DFT results

Ge1 Pd1 Se4 (P2/m)
functional: r²SCAN+rVV10
volume: 23 Å³/atom

In1 S1 (Pnnm), -1.5% (010) biaxial strain
functional: DFT-PBEsol
remark: doubtful: it relaxed to a cell whose proportions differ from the given one's by over 8%
volume: 23 Å³/atom
experimental value: unstrained In1 S1 (Pnnm): volume 23.29 Å³/atom (diffraction)

Cu2 S1 (Pn3̄m)
functional: DFT (LDA)
volume: 19 Å³/atom
experimental value: Cu2 S1 (P43212): volume 15.02 Å³/atom (diffraction)

Al4 Ca1 Ni2 Sc1 (Amm2)
functional: DFT-PBEsol
volume: 17 Å³/atom

Ge1 In1 Pt6 (P4/mmm)
functional: HISS+SOC
volume: 15 Å³/atom

L10 NbIr
functional: DFT-HSE06
volume: 16 Å³/atom
experimental value: volume 15.68 Å³/atom (diffraction)

Cd2ZnSeTeS (Cc)
functional: PET-MAD-S 1.6 (machine-learned potential)
volume: 27 Å³/atom

C6 Ta3 Ti1 V2 (P4mm)
functional: r²SCAN+SOC
volume: 10 Å³/atom

Ba1 Ca3 La1 Sr1 (I4/mmm)
functional: PET-OMat-S (machine-learned potential)
volume: 46 Å³/atom

zincblende HgTe, -1.5% (001) biaxial strain
functional: MACE-MPA-0 (machine-learned potential)
volume: 37 Å³/atom
experimental value: unstrained HgTe (F-43m): volume 33.70 Å³/atom (diffraction)

chalcopyrite ZnSiAs₂, under 2 GPa
functional: SevenNet-0 (machine-learned potential)
volume: 22 Å³/atom

Cd1 S2 Se1 Zn2 (I4̄m2), under 2 GPa
functional: DFT-PBEsol
volume: 21 Å³/atom

Ge2 S2 Sc2 Te3 (R3m)
functional: rVV10
volume: 27 Å³/atom

Al1 O2 Pd1 (R3̄m)
functional: rVV10
volume: 11 Å³/atom

Al1 As1 Ga2 Sb2 (P3m1)
functional: optB88-vdW
volume: 28 Å³/atom

B4 P3 Sb1 (Amm2), -0.75% uniaxial strain parallel to [001]
functional: GFN1-xTB (tight binding)
volume: 13 Å³/atom

Ag2 Al1 B1 S4 (I4̄), +0.75% (001) biaxial strain
functional: DFT-PBEsol
volume: 18 Å³/atom

Ga1 Zn5 (P3̄m1)
functional: DFT (LDA)
volume: 14 Å³/atom

B2 Co2 La1 (I4/mmm), -2% (001) biaxial strain
functional: DFT (LDA)
volume: 12 Å³/atom

Bi2Se3 (P21/m), -3% biaxial strain in the (100) plane
functional: BLYP
volume: 36 Å³/atom
experimental value: unstrained Bi2Se3 (R-3m): volume 28.38 Å³/atom (diffraction)

As2 Mg1 (I4₁22)
functional: PET-OMat-S (machine-learned potential)
volume: 25 Å³/atom

Cu1 V1 (Cmmm)
functional: DFT-PBEsol
volume: 12 Å³/atom

B2 Ba1 Ir3 (P6/mmm)
functional: PET-OMat-S (machine-learned potential)
volume: 15 Å³/atom

ordered Si₀.₅Sn₀.₂₅Ge₀.₂₅ (Cc), -2% uniaxial strain parallel to [001]
functional: DFT-HSE06
volume: 24 Å³/atom

ordered Sn₀.₅Si₂.₅P₄ (Pm)
functional: DFT-r2SCAN
remark: doubtful: the cells may differ in a second way, such as a distortion that only some of them made, so their differences needn't come from the stated change
volume: 23 Å³/atom

Al2 Mo1 Pt1 (P4/mmm), -1% (001) biaxial strain
functional: DFT-PBEsol
volume: 14 Å³/atom

NiSi (Pmmn)
functional: DFT (LDA)
volume: 11 Å³/atom
experimental value: NiSi (Pnma): volume 12.09 Å³/atom (diffraction)

Hg3ZnS3Te (Pm)
functional: DFT-r2SCAN
volume: 27 Å³/atom

Ni1 Rh1 Y2 (P4/mmm)
functional: MS-PBEl
volume: 20 Å³/atom

Ge1 Mg2 N4 Sn1 (I4̄)
functional: DFT-r2SCAN
volume: 13 Å³/atom

Ag4 K1 Rb3 Se4 (I4mm)
functional: DFT-HSE06
volume: 28 Å³/atom

Mo2 N1 (R3̄m), under 8 GPa
functional: DFT-r2SCAN
volume: 12 Å³/atom
experimental value: Mo2 N1 (I41/amd) at ambient pressure: volume 11.76 Å³/atom (diffraction)